Computed values

According to HSE06, Cu₃TaSe₄ (I-42m, tetragonal) has a calculated lowest direct bandgap of 1.518 eV. At the DD-PBE0 level, C₄H₅NO₄Se (P-1, triclinic) (+2.4% uniaxial strain parallel to [010]) shows a calculated lowest direct bandgap of 5.613 eV. At the HSE06 level, Sr₃GeO (Pnma, orthorhombic) shows a calculated lowest direct bandgap of 0.859 eV. According to HSE06, ZnSnO₃ (R32, rhombohedral) has a calculated lowest direct bandgap of 3.173 eV and a directional harmonic mean hole mass ⟨1/m_h*⟩⁻¹ of 1.721 m_0. In the lab, ZnSnO3 (R-3) shows a band gap of 3.7 eV (powder, optical absorption). At the HSE06 level, SrGeTe₂ (P4/mmm, tetragonal) shows a calculated lowest direct bandgap of 1.284 eV. At the r2SCAN+rVV10 level, AgBC₄N₄ (P-43m, cubic) shows a calculated lowest direct bandgap of 4.713 eV. According to HSE06, MgZn₂SeTe₂ (P3m1, trigonal) has a calculated lowest direct bandgap of 1.546 eV. According to HSE06, SrGeH₆ (Fm-3m, cubic) has a calculated lowest direct bandgap of 2.909 eV, a Voigt–Reuss–Hill shear modulus of 12.95 GPa, a Young's modulus (Voigt–Reuss–Hill average) of 33.62 GPa, a single-crystal elastic constant C11 of 71.17 GPa, a single-crystal elastic constant C12 of 5.99 GPa and a single-crystal elastic constant C44 of 6.19 GPa.